Computed values

With r²SCAN, we obtain for Ru2Si3 [P-3m1] a mean atomic volume of 14.0 Å3/atom. Experimentally, Ru2Si3 (P-4c2) has a volume of 13.47 Å³/atom (diffraction).
With r²SCAN, we obtain for He_i in alpha-TiO an E_bind (single He interstitial) of -0.99 eV, a ΔV on adding one He atom of 2.4 Å³ and a change in total cell magnetisation on addition of one helium atom of 0.02 Bohr magnetons.
With r²SCAN, we obtain for a (110) slab of GaRh2O6 [P42/mnm] a WF of 6.75 eV.
With r²SCAN, we obtain for Ti4CrC5 [I4/m] a D_calc of 5.11 g/cm3, an energy above the lowest-energy combination of other phases of 41 meV per atom, an E_coh of 6.77 eV per atom and a density of states at the Fermi energy of 0.27 per eV per atom.